DFT results

Formula; Space group; Functional; Volume [Å³/atom]; observed
orthorhombic Zr3S; #63; r²SCAN; 19.6; -
trigonal Cd3Te2Se; #156; r2SCAN+rVV10; 32.5; -
hexagonal SiP2O7; #176; r2SCAN+rVV10; 11.4; SiP2O7 (P21/c): volume = 10.88 Å³/atom (diffraction)
rhombohedral Al3ZnHf2; #166; r²SCAN; 16.7; -
Th3CoSi2; Pnma; r²SCAN; 23.5; -
B2 ScPt; Pm-3m; revTPSS; 17.5; volume = 17.45 Å³/atom (diffraction)
orthorhombic Ga3Co2La3; #63; r²SCAN; 21.8; -
orthorhombic NaKS; #62; r²SCAN; 24.9; -
rhombohedral IrMn3Hf2; #166; r²SCAN; 15.9; -
orthorhombic PtCaGe; #62; r²SCAN; 19.6; volume = 19.59 Å³/atom (diffraction)
dolomite-type BaTi(BO3)2; R-3; r²SCAN; 12.0; volume = 11.92 Å³/atom (diffraction)
orthorhombic AlCu4Pu; #65; r²SCAN; 15.4; -
quaternary Heusler MnFeCoGa; F-43m; r²SCAN; 12.1; -
rhombohedral AgPt2Mg4; #166; r²SCAN; 18.0; -
rhombohedral Cs2BaSe2O6; #166; r²SCAN; 21.8; -
rhombohedral CoFe; #166; r²SCAN; 11.6; CoFe (Pm-3m): volume = 11.66 Å³/atom (diffraction)
rhombohedral Ta3ZrC4; #166; r²SCAN; 11.5; -
orthorhombic SnZnSrSe4; #23; r2SCAN+rVV10; 27.6; -
monoclinic Lu4CsF13; #8; r2SCAN0; 16.6; -
orthorhombic WK2Se4; #62; r2SCAN+rVV10; 30.8; -
monoclinic NbYO4; -; r²SCAN; 12.3; volume = 12.36 Å³/atom (diffraction)
hexagonal Al5La; #191; r²SCAN; 20.0; -
zinc blende BeSe; #216; r2SCAN+rVV10; 17.1; -
rhombohedral La2PbBr2; #166; r2SCAN+rVV10; 36.0; -